Calculated properties

* Ag2S4SrZr [Cmm2]: DFT-r2SCAN heat of formation -1.32 eV/atom
* wurtzite indium arsenide [P6_3mc], -1.2% biaxial strain parallel to (11-20): GFN1-xTB (tight binding) (remark: without LO-TO splitting) highest phonon wavenumber at q = 0 (without LO–TO splitting) 238 1/cm; vs expt.: InAs (P63mc): highest zone-centre phonon = 217.2 cm⁻¹ (nanostructure, 78 K, Raman scattering)
* TiMoN2 [R-3m], at 6 GPa: DFT-r2SCAN volume 9.6 Å³ per atom
* yttrium niobate [P2_1]: DFT-PBEsol volume 11.8 Å³ per atom; vs expt.: YNbO4 (C2/c): volume = 12.22 Å³/atom (diffraction)
* ordered ScIn0.5Al0.5O3 [P-6m2], 16 GPa: GW (G0W0 from PBE) calculated lowest direct band-gap energy E_dir 5.002 eV
* GaInMgO4 [R3m]: DFT-r2SCAN calculated energy gap 2.76 eV
* hcp Zn [P63/mmc], +2% uniaxial strain along [0001]: PBE+D3(BJ) volume 14.8 Å³ per atom; vs expt.: unstrained Zn (P63/mmc): volume = 15.21 Å³/atom (diffraction)
* TiReS2Se2 [P-6m2]: PBE+D3(BJ) volume 18.5 Å³ per atom
* ordered In0.25Al0.75N [P3m1]: DFT-PBEsol unit-cell parameter a 3.207 Å, c-axis lattice parameter 20.92 Å, ρ_calc 4.487 g/cm3, average nearest-neighbour interatomic distance 1.914 Å, distance from aluminum to the closest atom in its first coordination shell 1.873 Å, distance from aluminum to the furthest atom in its first coordination sphere 1.939 Å
* ordered Hf0.5Zr0.5S0.5Se1.5 [P3m1], +1.5% biaxial strain parallel to (0001), zero out-of-plane strain: PBE+D3(BJ) strain energy 4.592 meV per atom, mean in-plane stress σ∥ (positive = tensile) 2.080 GPa
* tetragonal barium titanate [P4mm], +2.4% biaxial strain parallel to (110), zero out-of-plane strain: DFT-PBE average nearest-neighbour interatomic distance 2.093 Å, distance from barium to the closest atom in its first coordination shell 2.820 Å, distance from barium to the furthest atom in its first coordination sphere 3.084 Å
* hafnium silicate [Cmmm]: DFT-PBEsol compression modulus 259 GPa
* AlLaS8Ta2 [Cm], -1% biaxial strain parallel to (001): DFT-PBE calculated lowest direct band-gap energy E_dir 1.020 eV
* thallium calcium chloride [Pm-3m], using the CsCaCl3 cell parameters: DFT-HSE06 calculated energy gap 5.01 eV
* ordered HgS0.5Se0.5 [P3m1], uniaxial strain ∥ [0001]: +2%, transverse dimensions constant: DFT-PBEsol (remark: without LO-TO splitting) highest phonon wavenumber at q = 0 (without LO–TO splitting) 235 1/cm
* antimony selenide [Pnma], -1% biaxial strain parallel to (100): PBE+D3(BJ) unit-cell parameter a 11.79 Å, b-axis length 3.948 Å, c-axis lattice parameter 11.21 Å, ρ_calc 6.114 g/cm3, average nearest-neighbour interatomic distance 2.693 Å, distance from antimony to the closest atom in its first coordination shell 2.646 Å; vs expt.: Sb2Se3 (Pnma): a = 11.788, b = 3.979, c = 11.635 Å (300 K, powder XRD, on the paper's own axes); unstrained Sb2Se3 (orthorhombic, Pnma): density = 5.81 g/cm³
* YScSi2O7 [C2], C2 order with 100% unlike pairs: DFT-PBE unit-cell parameter a 6.750 Å, b-axis length 8.775 Å, c-axis lattice parameter 4.736 Å, ρ_calc 3.654 g/cm3, average nearest-neighbour interatomic distance 1.741 Å
* AgBr2Cu [R3m], ε_[0001] = -1%, uniaxial: DFT-PBEsol unit-cell parameter a 4.086 Å, c-axis lattice parameter 20.84 Å, ρ_calc 5.476 g/cm3, average nearest-neighbour interatomic distance 2.478 Å, distance from copper to the closest atom in its first coordination shell 2.422 Å, distance from copper to the furthest atom in its first coordination sphere 2.459 Å
* B6Hf2Ni21 [Fm-3m]: DFT-PBE net magnetic moment μ 0.00 μB per atom
* CaCoNiP2 [I-4m2]: MACE-MPA-0 (machine-learned potential) compression modulus 99 GPa
* AsClGaLi [I2_12_12_1], +1% biaxial strain parallel to (010): DFT-PBE calculated energy gap 1.22 eV
* Cd2MgSe6Zn3 [P31m], uniaxial strain ∥ [1-100]: +2.4%, transverse dimensions constant: DFT (LDA) me* 0.09 m0
* ordered CuIn0.5Al0.5S2 [I-4]: revPBE (remark: doubtful: it includes the strain energy of another functional's geometry) heat of formation -0.57 eV/atom
* Ca2S4Sn [Ama2]: HSE06@PBE calculated energy gap 3.38 eV; vs expt.: Ca2S4Sn (orthorhombic): band gap = 2.32 eV
* O6SnSr2Zr [C2/m]: DFT-PBE (remark: without LO-TO splitting) highest phonon wavenumber at q = 0 (without LO–TO splitting) 744 1/cm
* GeSSe, sheet, under an in-plane biaxial strain of +4%: DFT-HSE06 (remark: doubtful) electron affinity χ 5.98 eV
* BaZnAsF [P4/nmm]: WC calculated energy gap 0.20 eV
* rutile germanium dioxide [P4_2/mnm]: PBE+D3(BJ) compression modulus 216 GPa; vs expt.: bulk modulus = 258 GPa (argutite, isothermal)
* SnCdO2 [P4mm]: SCAN (remark: doubtful: it includes the strain energy of another functional's geometry) heat of formation -1.10 eV/atom
* Ti4S4Te3Se, sheet: DFT-HSE06 (remark: doubtful: the k-points may have missed a band edge, or a crossing of bands) electron affinity χ 4.55 eV
* C2CoN2S2, sheet, uniaxial ΔL/L0 = +3% along the in-plane direction orthogonal to a shortest lattice vector: DFT-PBEsol net magnetic moment μ 0.14 μB per atom
* boron phosphide [P-6m2], +2% biaxial strain parallel to (0001), zero out-of-plane strain: DFT (LDA) (remark: without LO-TO splitting) highest phonon wavenumber at q = 0 (without LO–TO splitting) 921 1/cm; vs expt.: unstrained BP (zinc blende, F-43m): highest zone-centre phonon = 794 cm⁻¹ (300 K, Raman scattering)